Simulation summary

crystal & space group & expt. & theory & remark & volume per atom [A^3/atom] \\
\hline
FrRbK$_2$Cl$_4$ & P2/m & - & r²SCAN & - & 35.8 \\
HgVO$_3$ & P-1 & - & r2SCAN+D3(BJ) & - & 14.2 \\
CoPt$_2$Ni$_2$ & R3m & - & MACE-MPA-0 (machine-learned potential) & - & 13.3 \\
IrBiSb & P2$_1$/c & - & SevenNet-0 (machine-learned potential) & - & 24.3 \\
Fe3Pb2Ge & P-6m2 & - & PBEsol & - & 17.3 \\
PdPb$_2$ & I4/mcm & volume = 22.95 Å³/atom (diffraction) & LDA & - & 22.3 \\
HfTi$_5$Ni$_4$Zn$_2$ & I4/mmm & - & PET-OMat-S (machine-learned potential) & - & 14.6 \\
Sn$_3$PtS$_7$Te & R3m & - & SevenNet-0 (machine-learned potential) & - & 24.6 \\
TiMoSe$_4$ & Cm & - & r2SCAN+D3(BJ) & - & 20.9 \\
BiSbSSe2 & Cm & - & PET-OMat-S+D3(BJ) (machine-learned potential) & - & 26.6 \\
CaZnSbH & R3m & - & HSE06 & - & 21.6 \\
FeSi4P4 & P1 & - & r²SCAN & - & 15.9 \\
CuNiAl3 & Cmcm & - & OFR2 & - & 13.1 \\
Al2SiSe & I-42d & - & HSE03 & - & 23.4 \\
Lu$_8$CNO$_6$ & Fm-3m & - & HSE06 & - & 13.2 \\
InGa4As4Sb & Imm2 & - & PBEsol & - & 24.9 \\
BaCu$_8$P$_4$ & P-1 & BaCu8P4 (I4/m): volume = 15.49 Å³/atom (diffraction) & r²SCAN & - & 15.2 \\
Pt$_2$NiCuAl$_6$ & Cm & - & PBEsol & - & 15.0 \\
Cr5Al6 & Immm & - & MACE-MPA-0 (machine-learned potential) & not the ground state & 14.6 \\
SrCa2Te3 & P-3m1 & - & HSE06 & - & 34.1 \\
DyNi2Ge2 & I4/mmm & - & r²SCAN & - & 16.1 \\
Cs$_4$RbCuSb$_2$ & R-3m & - & HSE06 & - & 44.9 \\
Ba$_2$HgAs$_2$ & Cmc2$_1$ & - & PBEsol & - & 31.4 \\
c-titanium disulphide & - & TiS2 (C2/m): volume = 39.12 Å³/atom (diffraction) & r²SCAN & - & 19.7 \\
Ba6Se3S2 & C2 & - & PET-OMAD-S (machine-learned potential) & - & 36.5 \\
PbHgSeS & Pm & - & PBEsol & - & 27.6 \\
RbK5AsBi & P-6m2 & - & HSE06 & - & 43.1 \\
MnCoPd$_2$Ni$_8$ & P-1 & - & PBEsol & - & 11.3 \\
ZnSe & P42/mnm & ZnSe (F-43m): volume = 22.55 Å³/atom (diffraction) & PBEsol & - & 23.5 \\
Ba$_3$Pd$_2$Zn$_4$ & C2/m & - & r2SCAN+SOC & - & 27.1 \\
Zn$_5$In$_2$Te$_8$ & I-4m2 & - & PET-OMAD-S+D3(BJ) (machine-learned potential) & - & 28.9 \\
TaNbPd$_4$ & Cmmm & - & HSE06 & - & 15.7 \\